Simulation summary

Compound, Space group, System, Method, Average volume per atom [Å³/atom], lab value
wurtzite GaAs, No. 186, -0.75% axial strain in the [112̄0] direction, DFT-r2SCAN, 22.8, unstrained GaAs (F-43m): volume = 22.59 Å³/atom (diffraction)